DFT results

α-ThSi2-type LaSi2 was studied in LAK, where its heat of formation equals -0.57 eV/atom. In the lab, it shows a formation enthalpy of -44.4 kcal/mol (298 K).
Mg3(BO3)2 in Pnnm was studied in PBE, where its total (electronic + ionic) dielectric constant equals 7.8. In experiments on Mg3(BO3)2 (Pnnm), the static permittivity is 7.2 (ceramic, at 16 GHz).
Within BEEF-vdW, α-WB in I41/amd is found to have a lattice parameter a of 3.144 Å and a c-axis lattice parameter of 16.976 Å. Measurements on it find a = 3.115, c = 16.93 Å (α, MoB type).
Ti2InC in P63/mmc was studied in AM05, where its elastic stiffness coefficient c33 equals 264 GPa, its elastic stiffness coefficient c44 equals 94.6 GPa and its elastic stiffness coefficient c66 equals 117 GPa.
rutile TiO2 in P42/mnm was studied in PBEsol, where its optical dielectric constant equals 7.88. Measurements on it find an electronic permittivity of 7.37 (rutile, weighted mean over directions).
Ag7PbP3S12 in P21/c was studied in r²SCAN+rVV10, where its crystal cohesive energy equals 3.47 eV/atom.
Cs2W3O9(TeO3) in P63 was studied in B3LYP, where its total (electronic + ionic) dielectric constant equals 19.8.
Within RPBE, UB4 in P4/mbm is found to have a heat of formation of -0.52 eV/atom. Measurements on UB4 (P4/mbm) find a formation enthalpy of -245.7 kJ/mol (298 K).
YNiAl in P-62m was studied in optB86b-vdW, where its average volume per atom equals 17.9 Å^3/atom.
SrBi2O6 in P-31m was studied in revPBE, where its lattice parameter a equals 5.671 Å and its c-axis lattice parameter equals 5.535 Å. In experiments on it, a = 5.541, c = 5.34 Å (diffraction).
TlCuSe2 in I-42d was studied in PBE0, where its heat of formation equals -0.34 eV/atom. Experimentally, TlCuSe2 (I-42d) has a formation enthalpy of -97.91 kJ/mol, or -0.2537 eV/atom (298 K, EMF).
Within PBE, Pt2Al3 in P-3m1 is found to have an average volume per atom of 16.3 Å^3/atom.
δ-TiH2 in Fm-3m was studied in revTPSS, where its magnetic moment equals 0.00 μB/atom.
Within r²SCANh, AlB2-type HfB2 in P6/mmm is found to have a bulk modulus K of 261 GPa. As measured, it has a bulk modulus of 222 GPa.
Ni3S2 in R32 was studied in r²SCAN+rVV10, where its heat of formation equals -0.45 eV/atom. As measured, it has a formation enthalpy of -203 kJ/mol, or -0.421 eV/atom (trigonal, 298 K).
wurtz-stannite Cu2CdSiS4 was studied in LAK, where its average volume per atom equals 20.0 Å^3/atom. Measurements on it find a volume of 19.24 Å³/atom (diffraction).
Within LDA, rock salt MnO in Fm-3m is found to have an average volume per atom of 9.9 Å^3/atom. Measurements on MnO (Fm-3m) find a volume of 11.02 Å³/atom (diffraction).
NdAlO3 perovskite in R-3c was studied in PBE0, where its total (electronic + ionic) dielectric constant equals 23.6. In the lab, NdAlO3 (R-3c) shows a static permittivity of 22.3 (ceramic, at 10 GHz).
YAu2 in I4/mmm was studied in r2SCAN, where its heat of formation equals -0.92 eV/atom. Experiment gives it a formation enthalpy of -253.8 kJ/mol (high-temperature direct synthesis calorimetry).
Within revTPSS, gamma'-MoC in P63/mmc is found to have an elastic stiffness coefficient c33 of 483 GPa, an elastic stiffness coefficient c44 of 189 GPa and an elastic stiffness coefficient c66 of 172 GPa.
Within revTPSS, pyrite CoS2 is found to have a μ_spin(Co) of 0.93 μ_B. When it is measured, the ordered moment is 0.9 μB (pyrite, for Co, 2 K).
Within LDA, chromite (FeCr2O4) is found to have a bulk modulus K of 213 GPa. Experiment gives FeCr2O4 (Fd-3m) a bulk modulus of 203.3 GPa (chromite, spinel, single crystal, 298 K, adiabatic).
Within HSE06, La5Ge3 in P63/mcm is found to have a magnetic moment of 0.00 μB/atom.
Within BEEF-vdW, CdIn2S4 in Fd-3m is found to have a heat of formation of -0.62 eV/atom.
Within BLYP, rhombohedral CrBr3 (remark: it relaxed far from the starting structure) is found to have a highest Γ phonon frequency (with NAC) of 278 cm^-1.
MgAl2O4 spinel in Fd-3m was studied in vdW-DF2, where its bulk modulus K equals 173 GPa. In experiments on it, the bulk modulus is 196 GPa (spinel, from measured single-crystal elastic constants).
MgCu2 in Fd-3m was studied in optB86b-vdW, where its average volume per atom equals 14.3 Å^3/atom. In the lab, MgCu2 (Fd-3m) shows a volume of 14.42 Å³/atom (diffraction).
Within PBEsol, K2CuNbS4 in Fddd is found to have a heat of formation of -1.06 eV/atom.
CaNb2O6 in Pbcn was studied in r²SCANh, where its heat of formation equals -3.14 eV/atom. Experimentally, CaNb2O6 (Pbcn) has a formation enthalpy of -2664 kJ/mol (powder, 298.15 K).
Within rVV10, rock salt AgBr in Fm-3m is found to have a longitudinal wave velocity v_l of 3.07 km/s, a v_T of 1.27 km/s and a Debye characteristic temperature of 145 K. When it is measured, the longitudinal speed of sound is 3.06 km/s (low temperature, LA phonon velocity near zone centre) and the Debye temperature is 150 K.
CaFe4Sb12 skutterudite was studied in PBE+U, where its average volume per atom equals 25.2 Å^3/atom.
Within HSE06+D3, cubic Tl2O3 is found to have a calculated smallest valence-to-conduction band separation at the same k-point of 0.38 eV. As measured, it has a band gap of 1.4 eV.